HSE06 hybrid DFT run on NbVSn₂S₆Se₂ in Cm finished: net spin moment = 0.17 Bohr magnetons per atom
r2SCAN meta-GGA run on Mn₄Fe₂Pd₂CoNi₃ in I4mm finished: net spin moment = 2.22 Bohr magnetons per atom
HSE06 hybrid DFT run on (100)-oriented Sr₂MnO₃F surface in P4/nmm, 3.8 Å film (remark: not the ground state) finished: net spin moment = 0.57 Bohr magnetons per atom
TASK run on Mg₂MnCdS₂Te₂ in Cm finished: net spin moment = 0.63 Bohr magnetons per atom
DFT (PBEsol) run on full-Heusler FeCo₂Ga finished: net spin moment = 1.25 Bohr magnetons per atom; vs measured: saturation moment per atom 1.292 μB
PBEsol+SOC run on UNCl in P4/nmm, (100) surface, 7.6 Å film finished: net spin moment = 0.55 Bohr magnetons per atom
HSE06 hybrid DFT run on (010)-oriented SrNiF₄ surface in Cmc2₁, 21.5 Å film (remark: not the ground state) finished: net spin moment = 0.33 Bohr magnetons per atom
SOGGA run on Co3PtNi2 in I41/amd, (001) surface, 10.5 Å film finished: net spin moment = 1.20 Bohr magnetons per atom
DFT-LDA run on NpAu2Si2 in I4/mmm, (100) surface, 8.3 Å film finished: net spin moment = 0.84 Bohr magnetons per atom
PBEsol+SOC run on CrMn2Co in P4/mmm (remark: doubtful) finished: net spin moment = 1.21 Bohr magnetons per atom
r2SCAN meta-GGA run on (112̄0)-oriented ZnReF₆ surface in R3̄, 5.2 Å film finished: net spin moment = 0.38 Bohr magnetons per atom
HSE06 hybrid DFT run on (111)-oriented RhNi₃ surface in Pm3̄m, 4.1 Å film finished: net spin moment = 1.11 Bohr magnetons per atom
HSE06 hybrid DFT run on (110)-oriented ordered Hf₀.₈Zr₀.₂Co surface in P4/mmm, 4.4 Å film (remark: doubtful) finished: net spin moment = 0.13 Bohr magnetons per atom
DFT (PBEsol) run on Ru₂Co₃, (100) thin film, about 11 Å thick ({211} on the underlying cubic axes) (remark: doubtful) finished: net spin moment = 0.45 Bohr magnetons per atom
r2SCAN meta-GGA run on CrZn4Ir4 in Cm finished: net spin moment = 0.21 Bohr magnetons per atom
DFT-LDA run on (001)-oriented MnSe₂O₅ surface in C2/c, 12.7 Å film finished: net spin moment = 0.62 Bohr magnetons per atom
DFT (PBEsol) run on WRh₂Cu, (100) thin film, about 8 Å thick ({110} on the underlying tetragonal axes), with Co for the outermost Cu finished: net spin moment = 0.18 Bohr magnetons per atom
HSE06 hybrid DFT run on (110)-oriented TbPo surface in Fm3̄m, 9.0 Å film finished: net spin moment = 3.25 Bohr magnetons per atom
DFT-LDA run on Ir4Co5 in I4/mmm, (110) surface, 11.0 Å film finished: net spin moment = 0.78 Bohr magnetons per atom
HSE03 run on MgMnAu₂, (110) thin film, about 9 Å thick, with Zn for the outermost Mg finished: net spin moment = 1.18 Bohr magnetons per atom
HSE06 hybrid DFT run on CoPtCuAl₅ in P4mm finished: net spin moment = 0.14 Bohr magnetons per atom
r2SCAN meta-GGA run on (112̄0)-oriented PdNi surface in P3m1, 5.3 Å film finished: net spin moment = 0.59 Bohr magnetons per atom
DFT (PBEsol) run on (100)-oriented BaMoFeP₂ surface in I4̄m2, 7.7 Å film finished: net spin moment = 0.34 Bohr magnetons per atom
rSCAN run on dittmarite-type KH₂MnPO₅ (remark: not the ground state) finished: net spin moment = 0.50 Bohr magnetons per atom
DFT (PBEsol) run on (101̄1)-oriented hexagonal close-packed Ni surface, 9.4 Å film finished: net spin moment = 0.65 Bohr magnetons per atom
HSE06 hybrid DFT run on ZrCoPt₂, (100) thin film, about 8 Å thick ({110} on the underlying tetragonal axes) finished: net spin moment = 0.34 Bohr magnetons per atom
DFT (PBEsol) run on FePtNi₄ in P2/m finished: net spin moment = 0.99 Bohr magnetons per atom
r2SCAN meta-GGA run on CrMoRu₆Al₄ in Amm2 finished: net spin moment = 0.16 Bohr magnetons per atom
r²SCAN+rVV10 run on (0001)-oriented CoNi₂Al₂ surface in R3̄m, 9.7 Å film finished: net spin moment = 0.18 Bohr magnetons per atom
DFT (PBEsol) run on Ru5Ir6Co in Immm finished: net spin moment = 0.07 Bohr magnetons per atom
r2SCAN meta-GGA run on inverse Heusler Fe₂CoGe finished: net spin moment = 1.45 Bohr magnetons per atom; vs measured: saturation moment per atom 1.25 μB (polycrystal, 5 K, SQUID magnetometry at 5 T)
r²SCAN+rVV10 run on HfMoO₄ in Cmmm finished: net spin moment = 0.33 Bohr magnetons per atom